Computed values

- Mo2N (space group I41/amd), +2% biaxial strain in the (110) plane: PBE mean density of states in a window of roughly ±0.2 eV centred on EF 0.721 states/eV per atom, ΔE vs. the undeformed cell 13.45 meV/atom, average in-plane normal stress (+ tensile, − compressive) 8.927 GPa
- InS (space group C2/m): B3LYP theoretical smallest direct gap 2.466 eV [measured: InS (orthorhombic, Pnnm): smallest direct gap = 2.58 eV (single crystal, 10 K, optical absorption)]
- KAs4O6I (space group P6/mmm): PBEsol theoretical band gap Eg 2.49 eV
- AlB2-type TiB2 (space group P6/mmm): vdW-DF-cx lowest zone-center optical phonon frequency (negative if imaginary) 519.3 cm-1
- ordered SnSe0.75S1.25 (space group Cm): PBE+D3(BJ) unit cell dimension a 12.92 Å, cell parameter along the b axis 7.466 Å, cell length c 5.901 Å, theoretical density 5.089 g/cm³, average nearest-neighbor distance 2.623 Å, angle between the a and c axes of the conventional cell 90.35 °
- Sc2Ge3Te6 (space group R3m), +2% biaxial strain in (0001), no Poisson relaxation: LDA mean density of states in a window of roughly ±0.4 eV centred on EF 0.254 states/eV per atom, ΔE vs. the undeformed cell 7.213 meV/atom, average in-plane normal stress (+ tensile, − compressive) 2.062 GPa
- ordered Sc0.25Ga0.5Al0.25N (space group P-42m), under 8 GPa: HSE06 theoretical band gap Eg 4.15 eV
- HfVCSi (space group R3m): PBEsol mean density of states in a window of roughly ±0.2 eV centred on EF 0.705 states/eV per atom, average Fermi velocity 2.822 10⁵ m/s, near-EF spin polarization -0.71 %, max. atomic spin moment ms 0.259 Bohr magnetons
- ordered Mg0.375Zn0.625O (space group Pm), +2% axial strain in the [001] direction: PBE CBM effective mass 0.24 m_e
- wurtzite AlN, (0001) biaxial strain, ε = +1.5%: MEAM (force field) ΔE vs. the undeformed cell 4.934 meV/atom, average in-plane normal stress (+ tensile, − compressive) 4.763 GPa
- Pt4AgCuIn2 (space group P4/mmm), under uniaxial strain of -4.5% in the [110] direction, other dimensions fixed: LDA mean density of states in a window of roughly ±0.2 eV centred on EF 0.232 states/eV per atom, ΔE vs. the undeformed cell 37.60 meV/atom, uniaxial stress (tension positive) -18.58 GPa
- SiSSe (space group P3m1): PBE+D3(BJ) stiffness matrix element C44 12.21 GPa
- In2Ga4P3As3 (space group P3m1): PBE theoretical band gap Eg 0.00 eV
- GeBiInTe4, sheet, -1.2% uniaxial strain along a shortest lattice vector: PBEsol (remark: doubtful: the cells may differ in a second way, such as a distortion that only some of them made, so their differences needn't come from the stated change) E_vac − E_CBM 5.15 eV
- MgCdAsCl (space group P-6m2): PW91 (remark: without LO-TO splitting) top zone-centre optical mode 223 cm-1
- WZrS4, 2D form: PBEsol mean density of states in a window of roughly ±0.2 eV centred on EF 0.501 states/eV per atom
- Al2NP (space group P3m1): vdW-DF V/N 15.8 Å^3/atom
- ordered Mg0.375Cd0.625Te (space group Pm): PET-MAD-S 1.6+D3(BJ) (machine-learned potential) E_form -0.74 eV per atom
- InAl2N3 (space group P63mc), shear strain of +2.25% between the [1-100] and [0001] directions: HSE06@PBE theoretical band gap Eg 2.44 eV
- wurtzite AlP (space group P63mc), on the lattice of GaP: PBE lowest zone-center optical phonon frequency (negative if imaginary) 105.3 cm-1, orientationally averaged electronic relative permittivity εr,∞ 8.213, static refractive index n(0) averaged over directions 2.866, refractive index difference ne − no 0.064 [measured: unstrained AlP (zinc-blende, F-43m): electronic permittivity = 7.5; unstrained AlP (zincblende, F-43m): refractive index = 3 (at 500 nm)]
- GaNbC2 (space group P63mc): r²SCAN hole effective mass (harmonic mean over directions) 0.662 m_e
- La2AuPb3Si3 (space group Amm2), under 1 GPa: PBEsol theoretical density 8.652 g/cm³, average nearest-neighbor distance 2.763 Å, average Pb-site bond length (first coordination sphere) 3.234 Å
- ordered Hf0.5Ti0.5O2 (space group P2/c), (001) biaxial strain, ε = +1.6%: PBEsol theoretical smallest direct gap 3.037 eV
- KBiTi2O6 (space group C2/m), at the lattice parameters of KBiZr2O6: PBE (remark: doubtful) CBM effective mass 1.32 m_e